GW (G₀W₀@r2SCAN) predicts that Y3Cl7 (P3m1) (start: r²SCAN) has a calculated electronic band gap of 2.5 eV.
r2SCAN+U predicts that lithium nickel oxide (P21/c) has a calculated electronic band gap of 0.6 eV. In experiments on LiNiO2 (R-3m), the band gap is 0.4 eV (powder).
HSE predicts that MoBa3N3H (P-6m2) has a net spin moment of 0.0 μB per atom.
r2SCAN+rVV10 gives C15 LaRu2 (Fd-3m) an E_f of -0.1 eV per atom.
r²SCAN predicts that ScBiK2Te4 (P2/m) has an E_f of -1.1 eV per atom.
GGA-PBE gives BaHfN2 (P4/nmm) an E_f of -1.3 eV per atom.
r2SCAN+rVV10 predicts that Cs2TlSbI6 (I4/m) has a ρ_calc of 4.75 g/cc, an E_compound − E_competing phases of 33 meV/atom and an E_coh of 2.56 eV per atom.
r²SCAN predicts that KCu3Se2 (C2/m) has an E_f of -0.5 eV per atom.